Formula; Symmetry; Functional; Atomic volume [Å^3/atom]; experiment
tetragonal YCoGa3Ge; I4mm; DFT (r2SCAN); 17.2; -
hexagonal NaSnN; P6_3mc; HSE06+D3; 16.4; volume 17.44 Å³/atom (220 K, diffraction)
tetragonal Er2FeGa8; P4/mmm; DFT (r2SCAN); 17.6; -
orthorhombic SrDy2O4; Pnma; DFT (r2SCAN); 14.6; -
BaHgS2; Pmc21; r²SCAN+rVV10; 27.8; volume 27.86 Å³/atom (296 K, diffraction)
hexagonal Pm3Er; P6_3/mmc; DFT (r2SCAN); 33.5; -
orthorhombic CaTa2B6; Immm; DFT (r2SCAN); 11.1; -
cubic V6SiAs; Pm-3; DFT (r2SCAN); 12.9; -